Computed values

When Zr<sub>2</sub>CO (No. 166) is calculated with SevenNet-l3i5 (machine-learned potential), the K<sub>0</sub> is 200 GPa. We ran LDA on ZrTi<sub>3</sub>O<sub>8</sub> (No. 8) (+0.8% biaxial strain in the (100) plane) (remark: doubtful) and found that its directionally averaged hole effective mass (harmonic mean) is 3.639 m_e. When unstrained ZnSe (zincblende, F-43m) is measured, the highest zone-centre phonon is 207 cm⁻¹ (Raman scattering). We ran PBE on zinc selenide (ZnSe) (-3% biaxial strain in the (001) plane) (remark: without LO-TO splitting) and found that its highest Γ-point phonon frequency is 207 1/cm. When RuGa (Pm-3m) is measured, a = 3.01 Å (diffraction). When CsCl-type RuGa is calculated with PBE, the length of lattice vector a is 3.030 Å, the density ρ is 10.20 g cm⁻³ and the average distance from each atom to its closest neighbor is 2.624 Å. We ran LDA on Sc2InN3 (P-3m1) (+1% biaxial strain in the (0001) plane) and found that its min. optical phonon freq. at Γ (imag. as negative) is 120.7 1/cm and its mean electronic dielectric constant ε<sub>∞</sub> is 9.544. We ran WC on NbOTe (Pmn21) and found that its calculated energy gap is 0.0 eV. We ran MACE-MPA-0 (machine-learned potential) on HgMg<sub>4</sub>S<sub>3</sub>Se<sub>2</sub> (No. 160) and found that its volume is 26 Å^3/atom. When Pb<sub>2</sub>HgZnS<sub>4</sub> (No. 8) is calculated with PBEsol, the mean distance between the Pb site and its first-shell neighbors is 2.877 Å. Experimentally, Al0.5In0.5N (alloy, wurtzite, P63mc) has an optical gap of 2.56 eV (film, sputtered on sapphire, degenerate n-type 10^20-10^21 cm-3, Burstein-Moss shifted). When InAlN<sub>2</sub> (No. 156) is calculated with HSE06@PBE, the calculated energy gap is 2.1 eV. We ran PBEsol on InAl3O6 (R3) and found that its effective mass of electrons is 0.36 m_e. When LaYO3 (P3m1) is calculated with HSE06, the calculated min. direct gap is 5.997 eV. Experiment gives unstrained P4S5 (β, P21/m) a density of 2.26 g/cm³ (single crystal, X-ray density, X-ray diffraction). When beta-tetraphosphorus pentasulfide (+1.5% uniaxial strain along [001]) is calculated with r²SCAN+D3(BJ), the length of lattice vector a is 6.388 Å, the unit-cell parameter b is 10.77 Å, the c-axis length is 6.697 Å, the density ρ is 2.291 g cm⁻³, the average distance from each atom to its closest neighbor is 2.107 Å and the shortest S nearest-neighbour distance is 2.101 Å. Measurements on LaB6 (Pm-3m) find a highest zone-centre phonon of 1262 cm⁻¹ (single crystal, A1g mode, highest of the Raman-active modes, Raman scattering). When LaB6 (Pm-3m) is calculated with PBE (remark: without LO-TO splitting), the highest Γ-point phonon frequency is 1254 1/cm. When RbScO<sub>2</sub> (No. 194) (-1.5% biaxial strain in the (0001) plane) is calculated with PET-MAD-S 1.6 (machine-learned potential), the energy difference ΔE with respect to the unstrained lattice is 5.735 meV/atom and the mean in-plane stress σ<sub>∥</sub> (positive = tensile) is -4.286 GPa. Experimentally, SnSSe (alloy, P-3m1) has a band gap of 1.59 eV (nanostructure, diffuse reflectance). When Janus SnSSe (at 3 GPa) is calculated with RPBE, the calculated energy gap is 0.5 eV. Measurements on HfN (Fm-3m) find a C44 of 150 GPa (295 K, neutron scattering), a Poisson's ratio of 0.25 (cubic) and a Debye temperature of 421 K (B1, calorimetric, computed per mole of metal atoms, not per mole of all atoms, low-temperature specific heat). When B1 hafnium nitride is calculated with PBE, the elastic modulus C<sub>44</sub> is 115.7 GPa, the ν<sub>H</sub> is 0.259, the longitudinal wave velocity of the polycrystalline aggregate is 5.915 km s⁻¹, the transverse wave speed c<sub>T</sub> in a polycrystalline solid is 3.375 km s⁻¹ and the θ<sub>D</sub> from elastic constants is 491.7 K. We ran PBEsol on Sb<sub>3</sub>GaPAs<sub>3</sub> (No. 25) and found that its density of states within about 0.2 eV of the Fermi energy is 0.234 states/eV per atom. We ran r2SCAN on a sheet of MoSTe (-2% biaxial strain in its plane) and found that its energy difference ΔE with respect to the unstrained lattice is 12.05 meV/atom and its mean in-plane stress (σ<sub>xx</sub> + σ<sub>yy</sub>)/2 (negative in compression) is -2.954 N/m. We ran MACE-MPA-0 (machine-learned potential) on NaLi<sub>2</sub>Bi<sub>3</sub>S<sub>6</sub> (No. 12) and found that its volume is 23 Å^3/atom. We ran PBE+U on Ni2AsO5 (I41/amd) and found that its formation energy per atom is -1.4 eV per atom. We ran PBE on WMoN<sub>2</sub> (No. 8) and found that its density of states within about 0.4 eV of the Fermi energy is 0.396 states/eV per atom. Experiment gives CoPt (P4/mmm) an ordered moment of 1.7 μB (for Co, on a powder). We ran SCAN on CoPt (No. 221) (on the lattice of CoTi) and found that its density of states within about 0.2 eV of the Fermi energy is 2.199 states/eV per atom, its mean magnitude of the group velocity on the Fermi surface is 1.800 10⁵ m/s, its DOS spin polarization near E<sub>F</sub> is -93.15 % and its largest local spin magnetic moment μ<sub>spin</sub> is 2.161 Bohr magnetons. When rock-salt zirconium nitride (No. 225) (+3% uniaxial strain along [111], other dimensions held) is calculated with PET-OMat-S (machine-learned potential), the min. optical phonon freq. at Γ (imag. as negative) is 433.2 1/cm. We ran LDA on clinopyroxene calcium magnesium metasilicate (-1% biaxial strain in the (001) plane) and found that its maximum first-shell Ca–neighbour separation r<sub>max</sub> is 2.611 Å and its strain perpendicular to the (001) plane is 0.477 %.